| Crystal | Symmetry | System | Functional | Remark | Magnetic moment [μ_B/atom] | measured |
|---|---|---|---|---|---|---|
| MnPSe3 | - | 2D form | PW91 | not the ground state | 1.0 | - |
| Co2PBr | P-6m2 | (11-20) surface plane, slab thickness = 4.8 Å | LDA | - | 0.3 | - |
| MnCo2Au | Pmm2 | - | PBE | - | 1.7 | - |
| Fe2B | I4/mcm | (101) surface, 8.0 Å film | r2SCAN | - | 1.6 | - |
| Ni2MnGa | I4/mmm | - | PBEsol | - | 1.0 | Ni2MnGa (Fm-3m): saturation moment per atom 1.05 μB |
| NbCrC | P4/nmm | (100) surface, 4.6 Å film | r2SCAN | doubtful | 0.3 | - |
| EuAl4 | I4/mmm | - | PBE | - | 1.4 | saturation moment per atom 1.4 μB (tetragonal BaAl4-type, single crystal, 1.8 K, magnetisation isotherms up to 7 T) |
| VNbO4 | I-4m2 | (100) surface, 5.8 Å film | PBE | - | 0.3 | - |
| YMoSe3 | P3m1 | sheet, 1 layer | LDA | - | 0.0 | - |
| HfTiZrNbO8 | P2 | - | LDA | - | 0.0 | - |
| MnFe3 | R-3m | - | r2SCAN | - | 2.0 | - |
| Cr2MoS6 | C2/m | 2D form, 2 layers thick | PBE+D3(BJ) | - | 0.3 | - |